{"compound": "HfFe₄Zr", "space_group": "F4̄3m, No. 216", "system": "uniaxial [001] strain of -2%", "method": "HSE06", "mean density of states in a window of roughly ±0.2 eV centred on E_F [states/eV per atom]": 0.385, "degree of spin polarisation around E_F [%]": 18.09, "max. atomic spin moment m_s [μB]": 2.745}
{"compound": "Ga₂TeSe", "space_group": "Ima2, No. 46", "system": "(001) biaxial strain, ε = -1.5%", "method": "HSE06", "largest Se–ligand distance in the first coordination shell [Å]": 2.423, "relative change in the (001) interplanar spacing [%]": 2.392}
{"compound": "Sc₆UO₁₂", "space_group": "R3̄, No. 148", "method": "r2SCAN", "mean atomic volume [Å³/atom]": 12.0}
{"compound": "Y₂CuAgSe₄", "space_group": "Pm, No. 6", "system": "(001) biaxial strain, ε = +1.2%", "method": "PBEsol", "mean atomic volume [Å³/atom]": 24.0}
{"compound": "niobium(IV) oxide", "space_group": "C2/m, No. 12", "lab value": "NbO2 (I41/a): volume = 11.59 Å³/atom (diffraction)", "method": "HSE06", "mean atomic volume [Å³/atom]": 13.4}
{"compound": "C12H8AgN5O3", "space_group": "C2", "system": "at 6 GPa", "method": "HSE06+D3", "calculated electronic band gap [eV]": 2.87}
{"compound": "MnZnF₄", "space_group": "P2₁2₁2, No. 18", "method": "PET-OMat-S (machine-learned potential)", "energy relative to the ordered Pnc2 structure [meV atom⁻¹]": 1.414}
{"compound": "molybdenum diphosphide", "space_group": "Cmc2₁, No. 36", "method": "rev-vdW-DF2", "mean density of states in a window of roughly ±0.2 eV centred on E_F [states/eV per atom]": 0.173}
{"compound": "Fe₂ZnSi", "space_group": "P4/mmm, No. 123", "system": "uniaxial strain ∥ [001]: +4.5%, transverse dimensions constant", "method": "LDA (VWN)", "mean density of states in a window of roughly ±0.2 eV centred on E_F [states/eV per atom]": 0.994, "mean Fermi velocity ⟨v_F⟩ [10⁵ m/s]": 2.642, "degree of spin polarisation around E_F [%]": -60.29, "max. atomic spin moment m_s [μB]": 0.728}
{"compound": "C5BCl2MnO5", "space_group": "Fdd2", "system": "at 3 GPa", "lab value": "C5BCl2MnO5 (Fdd2): a = 6.776, b = 23.778, c = 12.024 Å (173 K, diffraction, on the paper's own axes)", "method": "HSE06+D3", "length of lattice vector a [Å]": 6.317, "lattice parameter b [Å]": 22.60, "cell parameter along the c axis [Å]": 11.47, "crystal density [g/cm³]": 2.246, "average distance from each atom to its closest neighbor [Å]": 1.320, "minimum first-shell distance around O [Å]": 1.140}
{"compound": "Sn₂GeSi₅", "space_group": "Amm2, No. 38", "method": "PBEsol", "bulk modulus B_0 [GPa]": 73}
{"compound": "Na₂PdS₂", "space_group": "Cmc2₁, No. 36", "method": "PET-OMat-S (machine-learned potential)", "remark": "without LO-TO splitting", "ω_max(Γ) [cm-1]": 319}
{"compound": "orthorhombic benzene (C₆H₆)", "system": "(010) biaxial strain, ε = +2.25%", "lab value": "unstrained C6H6 (Pbca): band gap = 8.0 eV (upper end of the quoted range of measured gaps)", "method": "HSE06+D3(BJ)", "calculated min. direct gap [eV]": 5.452, "directionally averaged hole effective mass (harmonic mean) [mₑ]": 2.294, "strain energy [meV atom⁻¹]": 0.291, "avg. in-plane stress (+ = tension) [GPa]": 0.208}
{"compound": "ReMo₃SSe₇", "space_group": "Pm, No. 6", "method": "rev-vdW-DF2", "mean density of states in a window of roughly ±0.4 eV centred on E_F [states/eV per atom]": 0.233}
{"compound": "InBiS2", "space_group": "R-3m", "system": "+2.4% biaxial strain in the (0001) plane", "method": "HSEsol", "mean density of states in a window of roughly ±0.2 eV centred on E_F [states/eV per atom]": 0.129}
{"compound": "UTcC₂", "space_group": "Pnma, No. 62", "method": "r2SCAN", "largest U–ligand distance in the first coordination shell [Å]": 2.483}
{"compound": "ytterbium orthoarsenate", "space_group": "I4₁/amd, No. 141", "system": "uniaxial [001] strain of +1.5%", "lab value": "unstrained YbAsO4 (I41/amd): volume = 12.64 Å³/atom (293 K, diffraction)", "method": "HSE06", "mean atomic volume [Å³/atom]": 12.6}
{"compound": "Pd₇PbP₂", "space_group": "I4/mmm, No. 139", "system": "(001) biaxial strain, ε = +1.2%", "method": "MS-B86bl", "calculated electronic band gap [eV]": 0.00}
{"compound": "rhodochrosite (manganous carbonate)", "space_group": "R3̄c, No. 167", "system": "uniaxial [0001] strain of +2%", "lab value": "unstrained MnCO3 (R-3c): volume = 10.29 Å³/atom (295 K, diffraction)", "method": "r2SCAN", "mean atomic volume [Å³/atom]": 10.3}
{"compound": "TaCo", "space_group": "Pm-3m", "method": "MS2", "remark": "not the ground state", "mean atomic volume [Å³/atom]": 14.2}
{"compound": "Sc₃Au₂In", "space_group": "P4/mmm, No. 123", "method": "SevenNet-l3i5 (machine-learned potential)", "mean atomic volume [Å³/atom]": 21.0}
{"compound": "B2 PdCu", "space_group": "Pm3̄m, No. 221", "method": "PET-OMAD-S (machine-learned potential)", "bulk modulus B_0 [GPa]": 168}
{"compound": "NbSn₄", "space_group": "I4̄2m, No. 121", "method": "r2SCAN", "mean atomic volume [Å³/atom]": 25.2}
{"compound": "Mn₄GeC₂As", "space_group": "P6̄m2, No. 187", "method": "r2SCAN", "remark": "doubtful", "mean atomic volume [Å³/atom]": 11.4}